According to r²SCAN, ordered Ta0.4Nb0.6C (Immm, orthorhombic) (+1.5% uniaxial strain along [100]) has a volume per atom of 11.3 Å3/atom.

At the MACE-MPA-0 (machine-learned potential) level, Au5Ga (R32, rhombohedral) (+1% biaxial strain in the (11-20) plane) shows a volume per atom of 17.9 Å3/atom.

According to SevenNet-l3i5 (machine-learned potential), TiCr2Ga6 (C222, orthorhombic) has a volume per atom of 15.0 Å3/atom.

At the PBE+U level, Gd12Fe6Sn (Im-3, cubic) shows a volume per atom of 25.5 Å3/atom.

At the r²SCAN level, MnSe2O6 (P2_1/c, monoclinic) shows a volume per atom of 13.9 Å3/atom.

According to WC, ordered Mg0.5Zn0.5O (R-3m, rhombohedral) has a volume per atom of 9.6 Å3/atom.

According to GGA-PBE, shandite Co3Sn2S2 (+3% biaxial strain in the (10-10) plane) has a volume per atom of 16.3 Å3/atom. When unstrained Co3Sn2S2 (R-3m) is measured, the volume is 15.54 Å³/atom (diffraction).

According to PBE+U, NaMnS2O8 (P321) has a volume per atom of 13.7 Å3/atom.

According to PET-MAD-S 1.6 (machine-learned potential), Co2Ni2SnGe (P3m1, trigonal) (at 5 GPa) has a volume per atom of 12.0 Å3/atom.

According to PET-OMat-S (machine-learned potential), ZrNbO4 (R-3m, rhombohedral) has a volume per atom of 10.9 Å3/atom.

At the SevenNet-l3i5 (machine-learned potential) level, La2RuVO6 (P4/mmm, tetragonal) shows a volume per atom of 12.6 Å3/atom.

At the GGA-PBE level, TaCuRhCo (Pmmm) (at 7.5 GPa) shows a volume per atom of 13.0 Å3/atom.

According to PET-OMat-S (machine-learned potential), InGaAsSb (Pmm2, orthorhombic) (at 1.5 GPa) has a volume per atom of 29.0 Å3/atom.

According to GGA-PBEsol, Ba4As3 (I-43d) has a volume per atom of 33.9 Å3/atom.

According to GGA-PBEsol, InCu3O2 (R-3m, rhombohedral) (+1.6% biaxial strain in the (0001) plane) has a volume per atom of 15.6 Å3/atom.

According to PET-OMat-S (machine-learned potential), TaN (P6_3/mmc, hexagonal) (-1.5% biaxial strain in the (0001) plane) has a volume per atom of 10.7 Å3/atom. Measurements on unstrained TaN (P63/mmc) find a volume of 9.89 Å³/atom (diffraction).

According to r²SCAN, Ge2ZrTiO8 (P2, monoclinic) (+1.5% biaxial strain in the (001) plane) has a volume per atom of 11.8 Å3/atom.

At the rSCAN level, NiAgCu (I4mm, tetragonal) (at 3 GPa) shows a volume per atom of 12.7 Å3/atom.

At the GGA-PBEsol level, Pb2MgS2Se (P3m1, trigonal) shows a volume per atom of 23.8 Å3/atom.

According to PBEsol+U, Sr2TiMnO6 (Fm-3m) (remark: not the ground state) has a volume per atom of 11.4 Å3/atom.

At the PET-OMat-S (machine-learned potential) level, Cr2SbCl (R-3m, rhombohedral) shows a volume per atom of 21.6 Å3/atom.

At the r²SCAN level, Si8CGe7 (C2) (+1.5% biaxial strain in the (001) plane) shows a volume per atom of 20.0 Å3/atom.

According to rev-vdW-DF2, ordered ZnS0.5Se0.5 (P3m1, trigonal) has a volume per atom of 23.8 Å3/atom.

According to r²SCAN, LaB6 (Pm-3m) has a volume per atom of 10.2 Å3/atom. As measured, LaB6 (Pm-3m) has a volume of 10.26 Å³/atom (diffraction).

At the PET-MAD-S 1.6 (machine-learned potential) level, TlGaPAs (Pmm2) shows a volume per atom of 25.1 Å3/atom.

According to SevenNet-l3i5 (machine-learned potential), AlB2N2P (Imm2, orthorhombic) (-2.4% biaxial strain in the (001) plane) (remark: doubtful: it relaxed to a cell whose proportions differ from the given one's by over 8%) has a volume per atom of 13.2 Å3/atom.

At the rigid-ion Morse (force field) level, Zn2SnSiO6 (R3, rhombohedral) (+3% biaxial strain in the (11-20) plane) shows a volume per atom of 10.2 Å3/atom.

At the GGA-PBE level, CdSiO3 (Cm, monoclinic) shows a volume per atom of 12.5 Å3/atom. Measurements on CdSiO3 (P21/c) find a volume of 12.62 Å³/atom (293 K, diffraction).

At the r²SCAN level, Ta3VN4O4 (Cm, monoclinic) shows a volume per atom of 13.0 Å3/atom.

According to vdW-DF-cx, WTiS2Se2 (P3m1) (at 3 GPa) has a volume per atom of 18.3 Å3/atom.

At the PET-MAD-S 1.6 (machine-learned potential) level, TiCrAlC (P-3m1) (-1% biaxial strain in the (0001) plane) shows a volume per atom of 12.2 Å3/atom.

At the PBE+U level, LiMnInF6 (P321) shows a volume per atom of 13.1 Å3/atom.